Calculations on ordered ZnS0.8Te0.2(100) surface (space group I-4m2, #119) (3.9-Å-thick slab) with DFT-LDA (remark: doubtful: the cells may differ in a second way, such as a distortion that only some of them made, so their differences needn't come from the stated change) yield an electron affinity of 3.34 eV.

With r²SCAN+D3(BJ), we obtain for beta-Si3N4(0001) surface (4.4-Å-thick slab) a theoretical minimum direct band gap of 1.815 eV. Measurements on bulk Si3N4 (cubic spinel, Fd-3m) find a band gap of 4.8 eV (powder, soft X-ray absorption and emission spectroscopy).

Calculations on InGa7As7Se (space group P1) (far pair) with r²SCAN (remark: doubtful: it includes the strain energy of another functional's geometry) yield a pair interaction energy (negative = attractive) of 0.083 eV.

Calculations on a neutral P monovacancy (site 2 of 4) in ordered Al0.75Ga0.25P (space group Cm, #8) (32-site supercell, all Δμ = 0 relative to the elemental phases) with PBE+D3 (remark: doubtful: it includes the strain energy of another functional's geometry) yield a ΔEf of 3.74 eV.

Calculations on ordered Cd0.5Zn0.5Se(11-20) surface (space group R3m, #160) (4.2-Å-thick slab) with GGA-PBE yield an electron affinity of 3.73 eV.

With PBE+rVV10L, we obtain for the (11-20) surface of FeNiTe2 (space group P-3m1) (3.9 Å film) (remark: doubtful: it includes the strain energy of another functional's geometry) a surface energy per unit area of 0.41 J/m².

Calculations on AuCuSn2(010) surface (space group Imm2, #44) (5.3-Å-thick slab) with DFT-LDA yield a work function φ of 4.45 eV.

Calculations on an Al-for-Si substitution in beta-Y2Si2O7 (space group C2/m, #12) (25% Al-doped) with GGA-PBEsol yield a cell spin magnetic moment of 1 Bohr magnetons and a maximum local spin moment of 0.196 Bohr magnetons.

Calculations on MgPb(100) surface (space group Pmma, #51) (16.0-Å-thick slab) with GGA-PBE (remark: doubtful: it includes the strain energy of another functional's geometry) yield a surface energy per unit area of 0.34 J/m².

Calculations on a sheet of MoSTe with GGA-PBEsol yield a cell length a of 3.314 Å, a mean nearest-neighbour distance of 2.506 Å, a thickness t measured between outermost atomic centres of 3.366 Å and an average bond length from S to its 3 closest atoms of 2.412 Å.

Calculations on a (10-10) surface slab of Sc2Pb (thickness ~9 Å, Y replacing the outermost Sc atoms) with WC yield a work function φ of 3.21 eV.

With LDA (VWN), we obtain for CsCl-type LiAg(110) surface (space group Pm-3m, #221) (17.6-Å-thick slab) (remark: doubtful: it includes the strain energy of another functional's geometry) a surface energy per unit area of 0.83 J/m².

With GGA-PBE, we obtain for Cu2O(111) surface (space group Pn-3m, #224) (9.8-Å-thick slab) (remark: doubtful: it includes the strain energy of another functional's geometry) a surface energy per unit area of 0.71 J/m².

With GGA-PBE, we obtain for KZn2Ga2 (space group P4/nmm, #129) a mean atomic volume of 22.1 Å3/atom.

With GGA-PBEsol, we obtain for a (100) film of MnFeB2 (about 7 Å thick (on the ordered crystal's own axes)) a work function φ of 4.84 eV.

Calculations on the (001) surface of MoCrSi2 (space group P21) (4.7 Å film) with DFT-LDA yield a work function φ of 4.46 eV.

With HSEsol, we obtain for Sc4AlN5 (space group C2/m) a theoretical VBM–CBM gap of 1.13 eV.

Calculations on a Li-for-Pb substitution in galena (PbS) (space group Fm-3m, #225) (site fraction 1/16) with GGA-PBEsol yield a theoretical occupied-unoccupied gap of 0.000 eV.

With MACE-MPA-0+D3(BJ) (machine-learned potential), we obtain for Bi2InSbTe6 (space group Pm) a ΔEf of -0.22 eV/atom.

With WC, we obtain for a neutral As monovacancy (site 1 of 3) in In6PAs3Sb2 (space group P3m1, #156) (simulation box of 36 atoms) a density of states N(E) averaged over approximately EF ± 0.4 eV of 0.458 states/eV per atom.

With rev-vdW-DF2, we obtain for a 2D sheet of 3R-NbS2 (1 layer thick) a density of states N(E) averaged over approximately EF ± 0.2 eV of 0.928 states/eV per atom.

Calculations on ScAlO3(100) surface (space group C2/m, #12) (12.3-Å-thick slab) with rigid-ion Morse (force field) yield a surface energy per unit area of 1.00 J/m².

Calculations on ordered Ta0.5Nb0.5N(11-20) surface (space group P-6m2, #187) (7.4-Å-thick slab) with GGA-PBEsol yield a mean nearest-neighbour distance of 2.092 Å, a vertical distance between the film's topmost and bottommost nuclei of 5.864 Å and a shortest interatomic distance d_min of 2.002 Å.

Calculations on TiNiSi2(100) surface (space group Pmn21, #31) (5.7-Å-thick slab) with GGA-PBE (remark: doubtful: it includes the strain energy of another functional's geometry) yield a surface energy per unit area of 1.38 J/m².

Calculations on ScGaN2 (space group P4/mmm) with GGA-PBEsol yield a density of 5.684 g/cm^3, a mean nearest-neighbour distance of 2.179 Å, an average bond length from Sc to its 6 closest atoms of 2.184 Å and an average bond length from Ga to its 6 closest atoms of 2.184 Å.

Calculations on Sc5InN6(010) surface (space group Cmmm, #65) (13.7-Å-thick slab) with GGA-PBE yield a mean nearest-neighbour distance of 2.218 Å, a vertical distance between the film's topmost and bottommost nuclei of 11.60 Å and a shortest interatomic distance d_min of 2.167 Å.

Calculations on a Ge-for-Si substitution in pyrite-type SiP2 (site fraction 1/8) with DFT-LDA yield a density of states N(E) averaged over approximately EF ± 0.4 eV of 0.146 states/eV per atom.

With rev-vdW-DF2, we obtain for ordered W0.5Mo0.5Se1.25Te0.75 (space group Cm, #8) a theoretical max. energy gap near EF of 0.749 eV and a theoretical occupied-unoccupied gap of 0.749 eV.

With GGA-PBE, we obtain for LaPd2As2(100) surface (space group I4/mmm, #139) (4.3-Å-thick slab) a surface energy per unit area of 0.84 J/m².

Calculations on a Sb-for-Ge substitution in GeBi2Te4 (space group R3m, #160) (site fraction 1/4) with rVV10 yield a cell length a of 4.464 Å, a unit cell dimension c of 42.10 Å, a mean dopant-site bond length (CN = 3) of 3.002 Å and a change in cell volume per atom of 1.447 %.

With GGA-PBE, we obtain for ordered CdTe0.5Se0.5 (space group P-4m2, #115) a theoretical VBM–CBM gap of 0.47 eV.

With GGA-PBEsol, we obtain for the (100) surface of Pb2Be2MgS5 (space group C2/m) (12.9 Å film) (remark: doubtful: it includes the strain energy of another functional's geometry) a surface energy per unit area of 0.16 J/m².